Calculated properties

## MoPt (Pmma), +1.5% biaxial strain in the (010) plane
DFT-PBE results
average volume per atom: 15.7 Å³ per atom

## GaBNP (P3m1), +1.2% biaxial strain in the (0001) plane
DFT-PBE results
average volume per atom: 12.4 Å³ per atom

## TiSiC2 (P-4m2)
PET-MAD-S 1.6 (machine-learned potential) results
average volume per atom: 11.7 Å³ per atom

## Pt (Fm-3m)
DFT-r2SCAN results
average volume per atom: 15.4 Å³ per atom
measured: volume = 15.08 Å³/atom (diffraction)

## B20 AlPt (P2_13), at 3 GPa
DFT-r2SCAN results
average volume per atom: 14.3 Å³ per atom

## Au (Fm-3m)
DFT-r2SCAN results
average volume per atom: 17.5 Å³ per atom
measured: volume = 16.96 Å³/atom (diffraction)

## zinc-blende InP (F-43m), at 1.5 GPa
DFT-PBEsol results
average volume per atom: 24.9 Å³ per atom
measured: InP (F-43m) at ambient pressure: volume = 25.27 Å³/atom (diffraction)

## W-Mo compound W2Mo (P-3m1)
DFT-PBE results
average volume per atom: 15.9 Å³ per atom

## MoTaCO (P3m1)
AM05 results
average volume per atom: 10.7 Å³ per atom

## GaBaGeH (P3m1)
DFT-PBEsol results
average volume per atom: 20.6 Å³ per atom

## Au-Ga compound AuGa2 (Fm-3m)
DFT-r2SCAN results
average volume per atom: 19.0 Å³ per atom
measured: volume = 18.57 Å³/atom (diffraction)

## tungsten titanium nitride WTiN (R3m)
SevenNet-l3i5 (machine-learned potential) results
average volume per atom: 11.9 Å³ per atom